Calculated properties

Q: What does LDA give for LiInS2 (P3m1)?
A: The volume is 21.6 Å³ per atom.
Experiment gives LiInS2 (Pna21) a volume of 22.43 Å³/atom (diffraction).

Q: What does rSCAN give for Sn$_4$GeSeTe$_4$ (R3m) (remark: doubtful: it includes the strain energy of another functional's geometry)?
A: The energy of formation is -0.22 eV per atom.